How well do first-principles methods describe C2H8Cl6CuNZr (P21/c)?

Volume
- calculated, r2SCAN+rVV10: 14.69 Å³/atom
- experiment: 15.15 Å³/atom (293 K, diffraction)